| Formula | Space group | System | Theory | Remark | Net moment [μB/atom] | experiment |
|---|---|---|---|---|---|---|
| HfV3O8 | Pmmm | +4.5% biaxial strain in the (001) plane | BLYP | - | 0.2 | - |
| rhombohedral NiPt | R-3m | +3% shear strain between [0001] and [11-20] | DFT-PBEsol | - | 0.5 | unstrained NiPt (disordered, Fm-3m): saturation moment per atom = 0.25 μB (disordered, vibrating sample magnetometer) |
| trigonal MgCo5O6 | P3m1 | at 8 GPa | vdW-DF-C09 | - | 1.1 | - |
| tetragonal NiCo2CuAl2 | P-4m2 | - | DFT-PBEsol | - | 0.5 | - |
| cubic SRO | - | - | DFT-PBEsol | - | 0.3 | SrRuO3 (Pnma): net moment = 0.324 μB/atom (roughly, extrapolated to 0 K, by SQUID magnetometry, on a single crystal) |
| FeSi | P213 | on the lattice of OsSi | rSCAN | - | 0.8 | unstrained FeSi (phase not stated): saturation moment per atom = 0.1 μB (5 K, disordered alloy, per Fe atom, magnetisation measurements) |
| HfVS2Se2 | - | two-dimensional structure | RPBE | - | 0.0 | - |
| RuCoNi2 | F-43m | - | AM05 | - | 0.9 | - |
| tetragonal TiCo2Al | P4/mmm | - | DFT-r2SCAN | - | 0.3 | TiCo2Al (Heusler): saturation moment per atom = 0.185 μB |
| α-cobalt | P63/mmc | at 6 GPa | DFT-PBEsol | - | 1.6 | Co (hcp, P63/mmc) at ambient pressure: saturation moment per atom = 1.715 μB (0 K) |
| rock salt manganese sulfide | - | - | DFT-r2SCAN | not the ground state | 2.5 | - |
| rhombohedral MgCoTi2O6 | R3 | +3.6% uniaxial strain along [1-100], other dimensions held | RPBE | - | 0.3 | - |
| tetragonal Cu2Mn2PAs | P4mm | - | DFT-PBEsol | - | 0.0 | - |
| CrCo3Ge2O8 | Imma | - | DFT-r2SCAN | - | 0.8 | - |
| rhombohedral AgCrSeTe | R3m | at 8 GPa | DFT-r2SCAN | - | 0.7 | - |
| HfZrMoSe6 | - | two-dimensional structure | DFT (LDA) | - | 0.2 | - |